First-principles data

| crystal | space group | case | theory | remark | result | lab value |
|---|---|---|---|---|---|---|
| ScTeCl | - | freestanding sheet, uniaxial strain ε_yy = +3.6%, y in-plane and ⊥ shortest lattice vector | LDA | - | resulting in-plane strain in the transverse direction -1.231 % | - |
| NbPSe | Immm, orthorhombic | +1% [010] uniaxial strain | PBEsol | - | volume 17.1 Å^3/atom | unstrained NbPSe (Immm): volume = 17.15 Å³/atom (diffraction) |
| CuBiH4 | Cmmm, orthorhombic | - | r²SCAN | - | electronic density of states at the Fermi level N(E_F) 0.178 states/eV per atom | - |
| WMoS2Te2 | P-6m2, hexagonal | - | MACE-MPA-0+D3(BJ) (machine-learned potential) | - | lowest optical-branch frequency at the BZ center (negative for an imaginary mode) 16.33 1/cm | - |
| CdZnSe2 | P-4m2, tetragonal | - | PBEsol | - | unit-cell edge length a 4.120 angstrom; c-axis length 5.913 angstrom; calculated density 5.554 g/cm3; mean NN distance 2.498 angstrom; closest interatomic contact involving cadmium 2.618 angstrom | - |
| Sc2AlN3 | C2/m, monoclinic | - | mBJ | - | hole effective mass m_h* harmonically averaged over directions 0.393 m0 | - |
| GeI2 | P4_2/mnm, tetragonal | lattice parameters set to SnI2 values | PBE | - | mean NN distance 3.122 angstrom; ⟨d_NN⟩ (Ge site, 6-fold coordination) 3.194 angstrom | - |
| FeB-type ThSi | - | - | PBEsol | - | volume 23.5 Å^3/atom | volume = 24.08 Å³/atom (diffraction) |
| Mn3Co2Ni | P4/mmm | - | PBE | - | volume 11.9 Å^3/atom | - |
| CuAl5 | Amm2, orthorhombic | - | MACE-MPA-0 (machine-learned potential) | - | volume 15.6 Å^3/atom | - |
| ScInGa2O6 | P-3m1, trigonal | - | PBEsol | - | volume 11.3 Å^3/atom | - |
| MnCuP | P-62m, hexagonal | - | PBE | - | net spin moment 0.88 μB/atom | - |
| TaAl | P4/mmm, tetragonal | +1% [001] uniaxial strain | PBEsol | - | ⟨ε_⊥⟩ -0.270 % | - |
| Ba2CaAs2 | Cmc21 | +1.2% biaxial strain in the (001) plane | PBE+D3 | - | hole effective mass m_h* harmonically averaged over directions 0.480 m0 | - |
| wurtzite SiGe | - | - | PET-OMat-S (machine-learned potential) | - | volume 22.0 Å^3/atom | - |
| SnSi3O8 | P3, trigonal | biaxial ε_∥ = -3%, (0001) plane | PET-OMAD-S (machine-learned potential) | - | energy relative to the unstrained structure 5.339 meV/atom; half-trace of the in-plane stress tensor (compression negative) -1.777 GPa | - |
| MnCoNi2 | Pmmm | -4.5% uniaxial strain along [001], other dimensions held | MEAM (force field) | - | energy relative to the unstrained structure 23.88 meV/atom; axial stress under uniaxial loading (tensile positive) -16.30 GPa | - |
| Pt2Au | P-3m1, trigonal | - | r²SCAN | - | DOS near E_F (about ±0.2 eV) 1.136 states/eV per atom; mean Fermi velocity ⟨v_F⟩ 4.181 10⁵ m/s | - |
| Sb2V2P3Cl3 | Pmm2, orthorhombic | - | SevenNet-l3i5 (machine-learned potential) | - | E_f -0.27 eV atom⁻¹ | - |
| GaP | P-6m2 | - | LDA | doubtful: it includes the strain energy of another functional's geometry | total energy per atom referenced to the zinc-blende (B3) structure 491.6 meV/atom | - |
| Sc3GaO6 | R3, rhombohedral | +2.4% [1-100] uniaxial strain | MACE-MPA-0 (machine-learned potential) | - | volume 11.6 Å^3/atom | - |
| HfTaTi2O8 | Pmmm, orthorhombic | - | vdW-DF-cx | - | net spin moment 0.03 μB/atom | - |
| In4P3As | Cm, monoclinic | - | PBE | - | calculated density 4.783 g/cm3; mean NN distance 2.590 angstrom; unit-cell edge length a 14.11 angstrom; unit cell dimension b 4.255 angstrom; c-axis length 7.366 angstrom; conventional unit-cell parameter β 100.1 degrees | - |
| CoCu | P-6m2, hexagonal | lattice parameters set to CoPd values | PBEsol | - | mean NN distance 2.602 angstrom; ⟨d_NN⟩ (Cu site, 12-fold coordination) 2.627 angstrom | - |
| CdHgPCl | Pmm2, orthorhombic | biaxial ε_∥ = -1.2%, (010) plane | PBE | - | lowest optical-branch frequency at the BZ center (negative for an imaginary mode) 52.04 1/cm | - |
| HfTaGeO6 | Imm2 | at 15 GPa | r²SCAN | - | longest center-to-vertex distance in the O coordination polyhedron 2.505 angstrom; ΔV/V_0 -5.564 % | - |
| hcp Lu | - | - | PBEsol | - | lowest optical-branch frequency at the BZ center (negative for an imaginary mode) 73.30 1/cm | - |
| LaBiIn2O6 | P-3m1 | -2.4% biaxial strain in the (0001) plane, other dimensions held | PBEsol | - | hole effective mass m_h* harmonically averaged over directions 1.836 m0; energy relative to the unstrained structure 19.54 meV/atom; half-trace of the in-plane stress tensor (compression negative) -8.798 GPa | - |
| CrF2 | P2_1/c, monoclinic | +1.5% [100] uniaxial strain | r²SCAN | - | net spin moment 1.33 μB/atom | - |
| MgGa2GeN4 | I-4 | - | PET-MAD-S 1.6 (machine-learned potential) | - | incompressibility 175 GPa | - |
| CsSi | I4_1/acd, tetragonal | - | PBE | - | hole effective mass m_h* harmonically averaged over directions 1.161 m0 | - |
| perite (PbBiO2Cl) | - | - | PET-MAD-S 1.6 (machine-learned potential) | - | lowest optical-branch frequency at the BZ center (negative for an imaginary mode) 64.96 1/cm | - |